First-principles data

Measurements on Cu2GeS3 (Cc) find a formation enthalpy of -213.7 kJ/mol (298 K, EMF with Cu4RbCl3I2 solid electrolyte). With optB88-vdW, we obtain for monoclinic Cu2GeS3 a formation energy per atom of -0.5 eV/atom.
With GAM, we obtain for Na2TlInI4 (space group P2/m) (remark: doubtful: it includes the strain energy of another functional's geometry) a formation energy per atom of -1.0 eV/atom.
Calculations on Mg2NaAlTe4 (space group I-42m) with r²SCAN yield a formation energy per atom of -0.9 eV/atom.
With r²SCAN, we obtain for BaCa3O4 (space group P63/mmc) a formation energy per atom of -2.9 eV/atom.
Calculations on LaCd5 (space group P6/mmm) with PET-OMat-S (machine-learned potential) yield a formation energy per atom of -0.2 eV/atom.
With r²SCAN, we obtain for MgV2O5 (space group Cmcm) a formation energy per atom of -2.7 eV/atom.
Calculations on Ag3In3TeSe5 (space group Cm) with GGA-PBEsol yield a formation energy per atom of -0.3 eV/atom.
With r²SCAN+D3(BJ), we obtain for Sb3GaSe2S2Te2 (space group Cm) a formation energy per atom of -0.3 eV/atom.
With r²SCAN+SOC, we obtain for ordered Ta1.5Nb2.5Au (space group Amm2) (remark: doubtful: it includes the strain energy of another functional's geometry) a formation energy per atom of -0.1 eV/atom.
With PET-MAD-S 1.6 (machine-learned potential), we obtain for HfMo4Se9Te (space group P3m1) (remark: doubtful: it includes the strain energy of another functional's geometry) a formation energy per atom of -0.6 eV/atom.
Calculations on ZrAuGa (space group P-6m2) with HSE06 yield a formation energy per atom of -0.7 eV/atom.
With TPSS, we obtain for Ru4CuAl5 (space group P4/mmm) (remark: doubtful: it includes the strain energy of another functional's geometry) a formation energy per atom of -0.6 eV/atom.
Calculations on Ti2VC3 (space group Immm) with r²SCAN yield a formation energy per atom of -0.9 eV/atom.
Calculations on Nb5WSn2 (space group P-4m2) with r²SCAN+SOC yield a formation energy per atom of -0.2 eV/atom.
With GGA-PBEsol, we obtain for Al2CO (space group R-3m) a formation energy per atom of -1.3 eV/atom.
With PET-MAD-S 1.6 (machine-learned potential), we obtain for MgBiS2Br (space group C2/m) a formation energy per atom of -1.2 eV/atom.